First-principles data

Q: What does optB86b-vdW give for Fe3In intermetallic [Pm-3m, No. 221]?
A: The total magnetic moment per atom is 1.75 μB/atom.

Task: estimate the PBEsol+SOC result for CdMn2TiO6 (cadmium manganese titanium oxide) [R3, No. 146].
Answer: total magnetic moment per atom 0.80 μB/atom

Task: estimate the RS-DDH result for VH4O2BrCl [Cm] (remark: not the ground state).
Answer: total magnetic moment per atom 0.33 μB/atom

Q: What does PBEsol+U give for GdNi2B2C [I4/mmm, No. 139]?
A: The total magnetic moment per atom is 1.19 μB/atom.
In experiments on GdNi2B2C (I4/mmm), the saturation moment per atom is 1.2 μB (single crystal, in a saturating field, 1.5 K, extraction magnetometry).

Task: estimate the r²SCAN result for AuCrO2 (gold chromium oxide) [R-3m, No. 166] (constrained to the AuNiO2 lattice).
Answer: total magnetic moment per atom 0.75 μB/atom

Q: What does r2SCAN+SOC give for YbMn2Sb2 (ytterbium manganese antimonide) [P-3m1, No. 164] (remark: 4f moments left out)?
A: The total magnetic moment per atom is 0.00 μB/atom.

Task: estimate the HSE result for Pd4CuIn intermetallic [P3m1, No. 156] (constrained to the Ag4CuIn lattice).
Answer: total magnetic moment per atom 0.15 μB/atom

Task: estimate the vdW-DF-cx result for L12 Ni3Co.
Answer: total magnetic moment per atom 0.89 μB/atom
Measurements on Ni3Co (alloy, Fm-3m) find a saturation moment per atom of 0.9625 μB (magnetic induction).

Q: What does GGA-PBEsol give for AcCuTeO6 [P312, No. 149]?
A: The total magnetic moment per atom is 0.22 μB/atom.

Task: estimate the r²SCAN result for LaCuSi (lanthanum copper silicide) [P-6m2, No. 187] (constrained to the LaZnSi lattice).
Answer: total magnetic moment per atom 0.07 μB/atom

Q: What does WC give for rock salt CrN [Fm-3m, No. 225]?
A: The total magnetic moment per atom is 1.23 μB/atom.

Task: estimate the LDA result for MnFeAl4 [P4/mmm].
Answer: total magnetic moment per atom 0.15 μB/atom

Q: What does LDA give for Sr2ScRuO6 (strontium scandium ruthenium oxide) [Fm-3m, No. 225] (constrained to the Ba2ScRuO6 lattice)?
A: The total magnetic moment per atom is 0.17 μB/atom.

Task: estimate the PBEsol0 result for Cs2MoOF5 [I4mm, No. 107] (biaxially strained by -1.2% in the (001) plane).
Answer: total magnetic moment per atom 0.11 μB/atom

Q: What does r²SCAN give for Ba2CrNbS4O2 [I4/mmm, No. 139] (remark: not the ground state)?
A: The total magnetic moment per atom is 0.30 μB/atom.

Q: What does GGA-PBEsol give for GdAgGa2Al intermetallic [I-4m2, No. 119]?
A: The total magnetic moment per atom is 1.41 μB/atom.

Q: What does LDA give for B2 NiMn?
A: The total magnetic moment per atom is 2.08 μB/atom.

Q: What does HSE give for Ce3InN (cerium indium nitride) [Pm-3m, No. 221]?
A: The total magnetic moment per atom is 0.64 μB/atom.

Q: What does optB88-vdW give for magnesiocoulsonite (MgV2O4) (biaxially strained by +2% in the (001) plane) (remark: not the ground state)?
A: The total magnetic moment per atom is 0.56 μB/atom.

Task: estimate the r2SCAN+rVV10 result for Sn2VS3Se3 [P3m1] (at 1 GPa).
Answer: total magnetic moment per atom 0.11 μB/atom

Q: What does r2SCAN+rVV10 give for VMo3S2Se6 [P3m1, No. 156]?
A: The total magnetic moment per atom is 0.08 μB/atom.

Q: What does LDA+U give for GdScO2 [R-3m] (on the lattice of LuScO2)?
A: The total magnetic moment per atom is 1.75 μB/atom.

Task: estimate the HSE result for Hg2Mn3S2Te3 [R3m, No. 160] (constrained to the Hg2Zn3S2Te3 lattice).
Answer: total magnetic moment per atom 1.50 μB/atom

Q: What does GGA-PBEsol give for LiMnSb (lithium manganese antimonide) [P4/nmm, No. 129] (remark: not the ground state)?
A: The total magnetic moment per atom is 1.29 μB/atom.